Computed values

DFT-PBE run on Sn2AuNi (P-3m1) finished: density = 10.12 g/cm³, nearest-neighbor distance averaged over all atoms = 2.667 angstrom, cell parameter a = 4.173 angstrom, lattice parameter c = 5.366 angstrom, average Ni-site bond length (8 nearest neighbors) = 2.667 angstrom; vs measured: a = 4.124, c = 5.292 Å (single crystal, X-ray diffraction)
DFT-PBE run on CuAsF4 (Cmmm), at 9 GPa finished: computed band gap = 0.0 eV
DFT-PBE run on ordered ZnS0.5Se0.5 (P3m1), +2% strain applied along the [11-20] axis (remark: without LO-TO splitting) finished: maximum zone-center phonon frequency (no LO-TO splitting) = 283 1/cm
DFT-PBE run on CdBrI, isolated sheet, strained +0.8% along both in-plane axes (remark: without LO-TO splitting) finished: maximum zone-center phonon frequency (no LO-TO splitting) = 150 1/cm
DFT-r2SCAN run on AlWN2 (P3m1), (0001) plane strained biaxially by +2.4% finished: DOS near EF (about ±0.2 eV) = 0.680 states/eV per atom, Fermi-surface average of vF = 2.311 10⁵ m/s, strain energy per atom = 17.91 meV atom⁻¹, mean in-plane normal stress in the tension-positive convention = 10.47 GPa
DFT-PBEsol run on AlVScC (P-6m2), -3% strain applied along the [11-20] axis finished: V/N = 14 Å³/atom
DFT (LDA) run on Ge2SiC (P3m1), at p = 1.5 GPa finished: V/N = 15 Å³/atom
PET-OMAD-S (machine-learned potential) run on Mo2WN3 (Cmc2_1) finished: bulk modulus B0 = 353 GPa
SevenNet-l3i5 (machine-learned potential) run on PtSSe (P3m1) (remark: doubtful: it includes the strain energy of another functional's geometry) finished: heat of formation = -0.3 eV per atom
GW (G0W0 from PBE) run on InScYN3 (P3m1) finished: computed direct band gap = 2.885 eV
rVV10 run on SnTiBa2O6 (P4/mmm) finished: bulk modulus B0 = 151 GPa
PET-OMAD-S (machine-learned potential) run on ordered CuS0.5Te0.5 (P3m1) finished: heat of formation = -0.1 eV per atom
SevenNet-l3i5 (machine-learned potential) run on NbMoCN (P4/mmm) finished: second-order elastic constant C44 = 36.02 GPa, Poisson's ratio νH in the Hill approximation = 0.388, longitudinal sound speed in the polycrystalline material = 7.117 km/s, vt (polycrystal) = 3.045 km/s, θD from elastic constants = 463.8 K
MACE-MPA-0 (machine-learned potential) run on Si4CGe3 (Amm2), +0.5% strain applied along the [010] axis finished: V/N = 19 Å³/atom
DFT-r2SCAN run on Cd3SSe2 (R3), +3% (0001) biaxial strain, out-of-plane dimension fixed finished: computed band gap = 1.1 eV
RPBE run on IrTaO4 (P2_1/c) finished: lowest optical phonon frequency at Γ (imaginary shown as negative) = -120.2 1/cm
DFT-PBE run on InSc2YN4 (I-4m2), (001) plane strained biaxially by +1% finished: out-of-plane strain ε⊥ for the (001) orientation = -0.688 %
DFT-PBEsol run on Ga2AlAs3 (P3m1), -1.2% biaxial strain in the (0001) plane finished: computed direct band gap = 0.719 eV
DFT-PBE run on ordered CsCl0.5Br0.5 (P4mm), -1.5% (001) biaxial strain, out-of-plane dimension fixed finished: nearest-neighbor distance averaged over all atoms = 3.668 angstrom, d_min(Br–first shell) = 3.722 angstrom, maximum first-shell Br–neighbour separation r_max = 3.727 angstrom
DFT-PBE run on NaFeO2 (C2/m), +0.8% biaxial strain in the (100) plane finished: cell parameter a = 5.354 angstrom, lattice constant b = 3.049 angstrom, lattice parameter c = 5.712 angstrom, density = 4.174 g/cm³, nearest-neighbor distance averaged over all atoms = 2.144 angstrom, d_min(Na–first shell) = 2.394 angstrom; vs measured: unstrained NaFeO2 (phase not stated): density = 4.05 g/cm³
DFT-PBE run on HfZrN2 (Pmma) finished: DOS near EF (about ±0.4 eV) = 0.248 states/eV per atom
PBE+D3(BJ) run on rock-salt BiSe finished: V/N = 28 Å³/atom; vs measured: volume = 26.87 Å³/atom (diffraction)
DFT-PBE run on Ti2Pb3O7 (I4/mmm) finished: effective mass of electrons = 0.69 m₀
DFT-PBEsol run on Sn4PbS5 (I4/mmm), -1% strain applied along the [001] axis finished: avg. transverse strain εT = 0.094 %